Computed values

H2CaCdO2Cl2 in #156, 3 + 3 superlattice by SevenNet-0 (machine-learned potential) → cell volume per atom 16.4 A^3/atom
Pb3CdTe2Se2 in #8, 1 + 1 superlattice by MACE-MPA-0 (machine-learned potential) → cell volume per atom 31.1 A^3/atom
Rh in Fm-3m by TPSS → cell volume per atom 13.8 A^3/atom [experiment: volume = 13.75 Å³/atom (diffraction)]
In2AlGaSb4 in R3m, 1 + 1 superlattice by PBE+D3(BJ) → cell volume per atom 32.2 A^3/atom
ordered AlSb0.5As0.5 in #115, 2 + 2 superlattice by GGA-PBEsol → cell volume per atom 26.0 A^3/atom
CsVI3 in P63/mmc by GGA-PBEsol → cell volume per atom 37.6 A^3/atom [experiment: volume = 38.72 Å³/atom (diffraction)]
HfTiN in #65, 1 + 1 superlattice by GGA-PBE → cell volume per atom 14.0 A^3/atom
AlGaPAs in Pmm2, 3 + 3 superlattice by GGA-PBEsol → cell volume per atom 21.5 A^3/atom
HfTiGe2 in Amm2 by PET-MAD-S 1.6 (machine-learned potential) → cell volume per atom 17.1 A^3/atom
Al4P3N in #38 by DFT-LDA → cell volume per atom 17.2 A^3/atom
ordered CdS0.5Te0.25Se0.25 in #6, 1 + 1 superlattice by PET-MAD-S 1.6 (machine-learned potential) → cell volume per atom 28.5 A^3/atom
In2B2N2SbAs in R3m, 2 + 2 superlattice by GGA-PBEsol → cell volume per atom 15.9 A^3/atom
rock-salt MgSe in Fm-3m by GGA-PBEsol → cell volume per atom 20.6 A^3/atom
Mn3Fe3Sn2 in P-6m2 by GGA-PBEsol → cell volume per atom 13.2 A^3/atom
chalcopyrite AgInSe2 in #122 by r²SCAN → cell volume per atom 28.1 A^3/atom [experiment: volume = 27.27 Å³/atom (diffraction)]
ordered Hg0.5Zn0.5S0.5Se0.5 in #156 by Stillinger-Weber (force field) → cell volume per atom 24.0 A^3/atom
L10 CuNi, 1 + 1 superlattice by DFT-LDA → cell volume per atom 10.4 A^3/atom
ordered Mg0.25Cd0.25Zn0.5S0.75Te0.25 in #25, 1 + 1 superlattice by PET-MAD-S 1.6+D3(BJ) (machine-learned potential) → cell volume per atom 23.4 A^3/atom
Ba2AsPBr2 in P1, 3 + 3 superlattice by GGA-PBEsol → cell volume per atom 32.2 A^3/atom
Pb2CSn in P63mc by SevenNet-0 (machine-learned potential) → cell volume per atom 26.7 A^3/atom
Ba2AgAuBi2 in P-3m1, 2 + 2 superlattice by RPBE → cell volume per atom 35.4 A^3/atom
HfZrW2N4 in P-3m1, 2 + 2 superlattice by GGA-PBE → cell volume per atom 11.1 A^3/atom
Hf2ZrSnH8 in #166, 2 + 2 superlattice by r²SCAN → cell volume per atom 10.4 A^3/atom
TaTiB4 in #191, 1 + 1 superlattice by PET-OMat-S (machine-learned potential) → cell volume per atom 8.9 A^3/atom
HfTaZr2Nb2N6 in #156, 1 + 1 superlattice by PET-OMat-S (machine-learned potential) → cell volume per atom 11.5 A^3/atom
HfScV2Al4Sb4 in #21, 1 + 1 superlattice by GGA-PBE → cell volume per atom 19.2 A^3/atom
B1 AgCl by r²SCAN → cell volume per atom 21.3 A^3/atom [experiment: volume = 21.33 Å³/atom (diffraction)]
antifluorite Na2O by PBE+D3 → cell volume per atom 13.9 A^3/atom [experiment: volume = 14.25 Å³/atom (diffraction)]
Nb6GaSb in #200, 1 + 1 superlattice by PET-OMAD-S (machine-learned potential) → cell volume per atom 17.4 A^3/atom
ordered LiTa0.5Nb0.5NCl in #187, 3 + 3 superlattice by GGA-PBEsol → cell volume per atom 13.2 A^3/atom
Al3Sn in #139 by PET-OMat-S (machine-learned potential) → cell volume per atom 19.7 A^3/atom
WS2 in #194 by rev-vdW-DF2 → cell volume per atom 17.9 A^3/atom [experiment: volume = 17.68 Å³/atom (diffraction)]